Computed values

When As substituting for Cu in Cu2CdSiSe4 [Pmn21] (1 in 8) is calculated with r2SCAN+D3(BJ), the theoretical max. energy gap near E$_F$ is 0.793 eV and the theoretical energy gap between occupied and unoccupied states is 0.793 eV.

When CmCl$_3$ [P6$_3$/m, hexagonal] is calculated with PBEsol+U, the largest atomic spin magnetic moment is 6.772 Bohr magnetons.

When L12 Co$_3$Pd is calculated with PBEsol, the min. optical phonon freq. at Γ (imag. as negative) is 102.3 cm^-1.

We ran r²SCAN on Ga$_4$C$_3$ [C2/m, monoclinic] (remark: doubtful: two programs disagree under PBEsol) and found that its optical transition energy (median) is 5.060 eV.

We ran DD-RSH-CAM on a Mo-on-Al substitution in strontium aluminum niobate [Fm-3m, cubic] (1/4 substitution) (remark: doubtful) and found that its theoretical max. energy gap near E$_F$ is 2.842 eV.

When the (001) surface of TiTe [Pnma] (10.0 Å film) is calculated with HISS+SOC (remark: doubtful: it includes the strain energy of another functional's geometry), the specific surface energy is 0.66 J m⁻².

When Nb substituting for Ti (3-fold site) in Ti2W2C3 [R3m] (1 in 8) is calculated with HSE06, the substitutional energy is 0.30 eV.

We ran r²SCAN on a neutral Pt vacancy defect (site 2 of 3) in PtSe [P4$_2$/m, tetragonal] (32-site supercell, μ_Pt at the Pt-rich limit) and found that its energy of formation is 1.69 eV.

We ran MACE-MPA-0 (machine-learned potential) on a neutral Ti vacancy defect in Ti$_2$IrRh$_9$ [P4/mmm, tetragonal] (48-atom cell, chemical potentials of the pure elements) and found that its energy of formation is 4.19 eV.

When ordered Cd$_{0.25}$Zn$_{0.75}$S$_{0.75}$Se$_{0.25}$(010) surface [Cm, monoclinic] (5.9 Å slab) is calculated with N12-SX, the theoretical VBM–CBM gap is 3.47 eV.

We ran r²SCAN on a Cu-on-Zn substitution in ordered Cd$_{0.5}$Zn$_{0.5}$Se$_{0.5}$Te$_{0.5}$ [Cc, monoclinic] (1/8 substitution) and found that its cell length a is 8.631 Å, its cell parameter along the b axis is 8.661 Å, its c is 7.407 Å, its ⟨d⟩ from the doped site to its 4 NNs is 2.498 Å and its relative change in volume per atom is -0.764 %.

We ran PBEsol on ScPdP(001) surface [Pnma, orthorhombic] (14.9 Å slab) and found that its theoretical VBM–CBM gap is 0.00 eV.

We ran MACE-MPA-0 (machine-learned potential) on ordered Hg$_{0.5}$Zn$_{0.5}$Se(100) surface [Pna2$_1$, orthorhombic] (10.7 Å slab) and found that its specific surface energy is 0.18 J m⁻².

When Sr$_6$N$_2$BiSb [Fm-3m, cubic] is calculated with SCAN, the harmonic average of the effective mass of holes over crystal directions is 0.214 m₀ and the mixing energy relative to Sr$_3$NBi and Sr$_3$NSb in the Pm-3m structure is 0.839 meV atom⁻¹.

We ran r²SCAN on HgSbAs(11-20) surface [P3m1, trigonal] (15.8 Å slab) and found that its average nearest-neighbour interatomic distance is 2.786 Å, its extent of the slab's atomic coordinates along the surface normal is 14.44 Å and its minimum distance between any two atoms is 2.592 Å.

When the (010) surface of KMnF4 [P21/c] (11.5 Å film) is calculated with PBEsol, the specific surface energy is 0.27 J m⁻².

When VSn2 [I4/mcm] is calculated with r²SCAN, the average volume per atom is 20.1 Å3/atom. When VSn2 (Fddd) is measured, the volume is 20.24 Å³/atom (diffraction).

When tin sesquiselenide [R-3c, rhombohedral] is calculated with PET-MAD-S 1.6 (machine-learned potential), the average volume per atom is 28.0 Å3/atom.

When a neutral P vacancy defect in SrLa$_2$P$_2$N$_6$ [P-1, triclinic] (supercell of 33 atoms) is calculated with PBEsol, the theoretical energy gap between occupied and unoccupied states is 0.584 eV.

We ran PBEsol on CoPt$_2$ [I4$_1$/amd, tetragonal] and found that its electronic DOS in a window of about ±0.4 eV centered on the Fermi energy is 1.145 states/eV per atom, its spin polarisation in the vicinity of the Fermi level is -43.19 % and its largest atomic spin magnetic moment is 1.936 Bohr magnetons.

We ran PBEsol on a neutral Sc-on-Ga antisite (site 1 of 3) in Sc6InGa5 [Immm] (24-atom cell) and found that its electronic DOS in a window of about ±0.4 eV centered on the Fermi energy is 0.770 states/eV per atom.

We ran HSE06 on ordered CdTe$_{0.5}$S$_{0.25}$Se$_{0.25}$ [Cm, monoclinic] and found that its mixing energy relative to Cd$_4$S$_3$Se and Cd$_4$Te$_3$Se in the Cm structure is 20.57 meV atom⁻¹.

We ran PBEsol on PtNi$_2$Cu$_3$(010) surface [Cm, monoclinic] (6.5 Å slab) and found that its specific surface energy is 2.24 J m⁻².

We ran PBEsol on the (001) surface of TiNb10 [C2/m] (18.5 Å film) and found that its electronic DOS in a window of about ±0.2 eV centered on the Fermi energy is 1.450 states/eV per atom.

When WFePt$_2$ [P4/mmm, tetragonal] is calculated with MACE-MPA-0 (machine-learned potential) (remark: without LO-TO splitting), the ω$_{max}$(Γ) is 219 cm^-1.

When the (001) surface of LuBiO4 [P2/c] (5.4 Å film) is calculated with r²SCAN (remark: doubtful: it includes the strain energy of another functional's geometry), the specific surface energy is 1.11 J m⁻².

We ran r²SCAN on SnZn$_2$HgS$_4$ [P-42m, tetragonal] and found that its E$_{form}$ is -0.51 eV atom⁻¹.

When Na$_3$LiWO$_5$(110) surface [P-1, triclinic] (8.7 Å slab) is calculated with r2SCAN+D3(BJ), the specific surface energy is 0.73 J m⁻².

We ran r2SCAN+rVV10 on an Os-on-Ir substitution in Nb$_2$Ir$_2$GaBi [Fdd2, orthorhombic] (1/8 substitution) (remark: doubtful: it includes the strain energy of another functional's geometry) and found that its substitutional energy is 1.63 eV.

We ran r²SCAN on PdNi$_4$In [F-43m, cubic] and found that its E$_{form}$ is -0.06 eV atom⁻¹.

When Bi$_6$Se$_4$S$_2$Te$_3$ [Cm, monoclinic] is calculated with LDA, the average electron effective mass is 0.14 m₀.

When ordered NaBr$_{0.2}$I$_{0.8}$(100) surface [I4/mmm, tetragonal] (9.0 Å slab) is calculated with PBEsol, the ionization potential (IP) is 5.62 eV.